How well do first-principles methods describe In4SnSe4 (Pa-3)?

Band gap: calculated: HSE06+D3 1.86 eV; rev-vdW-DF2 0.78 eV; HSEsol 1.52 eV; LDA 0.92 eV; TASK 1.97 eV; HSE06 1.72 eV; r2SCAN 1.31 eV; r2SCAN+D3(BJ)-ATM 1.37 eV; PBEsol 0.92 eV; BEEF-vdW 0.73 eV; r2SCAN+rVV10 1.37 eV; r2SCAN0 2.58 eV | expt.: 1.6 eV (powder, diffuse reflectance UV-visible spectroscopy)
Lattice constant a: calculated: HSE06 12.94 Å | expt.: 12.69 Å